Calculated properties

Formula  Space group  System  Functional  Remark  Work function [eV]  experiment
NiAl  R-3m  (10-10) surface plane, 8.7 Å thick  LDA  -  4.6  NiAl (CsCl structure (B2), Pm-3m): work function 4.81 eV ((110) face, photoemission low-energy cutoff)
clinocervantite (SbO2)  -  (001) surface plane, 3.9 Å thick  PBE+rVV10L  -  6.1  -
D0a NbNi3  -  (100) surface plane, 4.2 Å thick  PBEsol  -  4.9  -
hexagonal close-packed Ru  -  (10-10) surface plane, 14.0 Å thick  PBEsol  -  4.9  work function 4.6 eV (single crystal, (10-10) face, recommended from several methods)
orthorhombic PtSi  Pnma  (100) surface, 11.3 Å film  optB88-vdW  -  5.2  PtSi (Pnma): work function 5.4 eV (approximate mid-value of reported values)
TaSi2  -  slab cut parallel to the (001) plane, thickness ~8 Å, Al replacing the outermost Si atoms  rVV10  -  3.3  -
AlSb  -  slab cut parallel to the (100) plane, thickness ~14 Å, Bi replacing the outermost Sb atoms  PBE  -  4.0  -
TiSnS2Se2  Cm  nanosheet, 3 layers thick  LDA  doubtful  6.1  -